First-principles data

When Hg2Ge2PAs3 (C2) (-0.5% biaxial strain in the (001) plane) is calculated with SG4, the theoretical E_gap is 0.00 eV.
When W₃Se₃S₂Te (Cm) (+6.75% shear strain between [100] and [010]) is calculated with GFN1-xTB (tight binding) (remark: doubtful: it relaxed to a cell whose proportions differ from the given one's by over 8%), the m_e* is 0.55 m_e.
When WGa8 (I4/mmm) is calculated with r2SCAN, the crystal density is 8.324 g/cm^3, the nearest-neighbor distance averaged over all atoms is 2.742 Å, the lattice parameter a is 9.022 Å, the unit-cell edge length c is 3.635 Å and the avg. NN distance at the Ga site (12 neighbors) is 2.877 Å.
When CsCl-type PdAl (+0.5% uniaxial strain along [111]) is calculated with MACE-MPA-0 (machine-learned potential), the atomic volume is 14.4 Å³/atom.
When Ta2Si (I4/mcm) is calculated with r2SCAN, the lattice parameter a is 6.172 Å, the unit-cell edge length c is 5.044 Å, the crystal density is 13.48 g/cm^3, the nearest-neighbor distance averaged over all atoms is 2.595 Å, the shortest center-to-vertex distance in the Si coordination polyhedron is 2.522 Å and the longest Si–neighbour distance in the first coordination sphere is 2.631 Å. Measurements on it find a = 6.1 Å (tetragonal) and a density of 13.56 g/cm³ (Al2Cu type).
When SrMoS4 (I41/amd) is calculated with GLLB-SC, the m_e* is 0.72 m_e.
When Pd2BiTe (P-6m2) (+1.2% uniaxial strain along [1-100]) is calculated with MACE-MPA-0 (machine-learned potential), the E_strain is 0.569 meV atom⁻¹ and the uniaxial tensile stress (negative in compression) is 0.673 GPa.
When Fe₆AlSi (R3̄m) is calculated with PET-OMat-S (machine-learned potential), the Hill shear modulus is 75.09 GPa, the Young's modulus (Voigt–Reuss–Hill average) is 195.8 GPa, the elastic stiffness coefficient c11 is 312.6 GPa, the elastic stiffness coefficient c12 is 109.2 GPa, the elastic stiffness coefficient c13 is 73.37 GPa and the elastic stiffness coefficient c33 is 357.3 GPa.
We ran rVV10 on PdTa₂Te₅Se (Cm) and found that its formation energy is -0.31 eV per atom.
When chalcopyrite ZnGeAs2 (I-42d) (at 1 GPa) is calculated with vdW-DF-C09, the atomic volume is 22.9 Å³/atom. When ZnGeAs2 (I-42d) at ambient pressure is measured, the volume is 22.40 Å³/atom (diffraction).
When Cs₂SiH₆ (Fm3̄m) (+1% uniaxial strain along [001]) is calculated with GAM (remark: doubtful), the reciprocal of the direction-averaged inverse hole effective mass is 1.956 m_e.
We ran mBEEF on Mg₃LaZr₂ (P4/mmm) and found that its formation energy is 0.04 eV per atom.
When CoPtNi₂Si₄ (I4mm) is calculated with PET-OMat-S (machine-learned potential), the formation energy is -0.34 eV per atom.
When NbCo₃Si₅ (I4̄m2) is calculated with SCAN+rVV10, the average DOS within approximately ±0.2 eV of the Fermi level is 0.304 states/eV per atom.
When C4H3N3 (Pc) (+1.5% uniaxial strain along [001]) is calculated with LDA, the reciprocal of the direction-averaged inverse hole effective mass is 4.615 m_e, the E_strain is 0.511 meV atom⁻¹ and the uniaxial tensile stress (negative in compression) is 1.114 GPa.
When CeRu₂CP (Cmcm) (+0.75% biaxial strain in the (001) plane) is calculated with r2SCAN (remark: doubtful: the average over energy may be far from the value at the Fermi level itself, and can even change the other way), the average DOS within approximately ±0.2 eV of the Fermi level is 1.087 states/eV per atom.
When InAl₄As₄Sb (R3m) (-0.5% biaxial strain in the (0001) plane) is calculated with GFN1-xTB (tight binding), the atomic volume is 23.1 Å³/atom.
When MnPtAl (P6₃/mmc) is calculated with PBEsol, the atomic volume is 14.1 Å³/atom.
We ran HSE06 on Ba₂CuPd₃Zn₄ (C222) (-1% uniaxial strain along [100]) and found that its theoretical E_gap is 0.00 eV.
When La₈AsP₃Sb₄ (I4/mmm) (on the lattice of Y8AsP3Sb4) is calculated with PBEsol, the average DOS within approximately ±0.4 eV of the Fermi level is 0.209 states/eV per atom.
We ran r2SCAN on ilmenite-type LiNbO3 (R-3) and found that its theoretical E_gap is 4.39 eV. When LiNbO3 (R3c) is measured, the optical gap is 3.8 eV (optical absorption).
When Ca₂MgNi₄Ga₃ (P4̄m2) (on the lattice of Ca2MgNi4Al3) is calculated with PBEsol, the average DOS within approximately ±0.2 eV of the Fermi level is 0.607 states/eV per atom.
When HfCoGe (Pnma) (-1.2% biaxial strain in the (001) plane) is calculated with PBEsol, the theoretical E_gap is 0.00 eV.
When Mg₂Cu₂Ga₃ (C2/m) is calculated with SevenNet-l3i5 (machine-learned potential), the formation energy is -0.18 eV per atom.
When Pt₂In (I4/mmm) (at 15 GPa) is calculated with HSE06, the average DOS within approximately ±0.2 eV of the Fermi level is 0.305 states/eV per atom, the average electron speed at the Fermi level is 9.789 10⁵ m/s and the enthalpy relative to the P63/mmc phase is 69.33 meV atom⁻¹.
When Ba₂PbTe₃ (P3̄m1) is calculated with mBEEF, the atomic volume is 41.3 Å³/atom.
When SrY₂Cl₈ (P4/mmm) is calculated with PBEsol, the formation energy is -2.32 eV per atom.
We ran MS2 on Mg₆Ni₂Ag (P3̄m1) (remark: doubtful: it includes the strain energy of another functional's geometry) and found that its formation energy is -0.02 eV per atom.
When monoclinic InSe (C2/m) is calculated with r²SCAN+D3(BJ), the crystal density is 5.993 g/cm^3, the nearest-neighbor distance averaged over all atoms is 2.676 Å, the lattice parameter a is 11.72 Å, the b-axis lattice constant is 4.102 Å, the unit-cell edge length c is 4.762 Å and the angle between the a and c axes of the conventional cell is 110.3 °. Measurements on InSe (rhombohedral, R3m) find a density of 5.59 g/cm³.
We ran HSE06 on Cd₅MgTe₅S (Cm) (on the lattice of Ca5MgTe5S) and found that its theoretical smallest direct gap is 1.008 eV.
When Co₉ZnGa₂ (P4/mmm) (-4.5% biaxial strain in the (001) plane) is calculated with PBEsol+DMFT, the theoretical E_gap is 0.00 eV.
When C₄H₄GaI₃N₂ (P1̄) (+1.6% biaxial strain in the (001) plane) is calculated with HSE06+D3(BJ), the m_e* is 4.66 m_e.